First-principles data

crystal & symmetry & theory & electronic band gap at 300 K from the r2SCAN meta-GGA [eV] & lab value \\
\hline
Hf7ZrO16 & P1 & DFT (r2SCAN) & 4.10 & - \\
GeSi$_{3}$ & No. 115 & DFT (r2SCAN) & 0.48 & - \\
Ag2AlBS4 & I-4 & DFT (r2SCAN) & 2.37 & - \\
NbCu$_{3}$Se$_{2}$S$_{2}$ & No. 35 & DFT (r2SCAN) & 1.55 & - \\
Ga$_{2}$In$_{6}$PtO$_{8}$ & No. 225 & DFT (r2SCAN) & 0.52 & - \\
MgZn7Se8 & F-43m & DFT (r2SCAN) & 1.78 & - \\
Y3InO6 & R-3 & DFT (r2SCAN) & 3.63 & Y1.5In0.5O3 (alloy, Ia-3): band gap = 4.7 eV (film, UV-vis transmission) \\
CdCu$_{2}$SiTeS$_{3}$ & No. 8 & DFT (r2SCAN) & 0.85 & - \\
ZrHf$_{3}$O$_{8}$ & No. 121 & DFT (r2SCAN) & 4.49 & - \\
zincblende zinc sulphide & - & DFT (r2SCAN) & 2.47 & band gap = 3.8 eV (cubic, single crystal) \\
YAl3N4 & Cm & DFT (r2SCAN) & 2.45 & - \\
Ag2ZnSnS4 & I-4 & DFT (r2SCAN) & 0.87 & - \\
3R delafossite CuYO$_{2}$ & - & DFT (r2SCAN) & 2.51 & CuYO2 (phase not stated): optical gap = 3.5 eV \\
TiHf$_{2}$O$_{6}$ & No. 136 & DFT (r2SCAN) & 2.41 & - \\
hafnon (hafnium orthosilicate) & - & DFT (r2SCAN) & 5.27 & HfSiO4 (amorphous): band gap = 6.0 eV \\
RuBiS & No. 14 & DFT (r2SCAN) & 0.37 & - \\
chalcopyrite copper gallium disulfide & - & DFT (r2SCAN) & 1.10 & band gap = 2.53 eV (with an exciton binding energy of 29 meV added, extrapolated to 0 K, by photoluminescence, on a single crystal) \\
HgMgSi$_{2}$P$_{4}$ & No. 82 & DFT (r2SCAN) & 1.60 & - \\
arsenopyrite-type RhP2 & P21/c & DFT (r2SCAN) & 0.32 & optical gap = 1.0 eV (powder, 298 K, approximate, diffuse reflectance) \\
SnZn$_{2}$SiAs$_{4}$ & No. 82 & DFT (r2SCAN) & 0.84 & - \\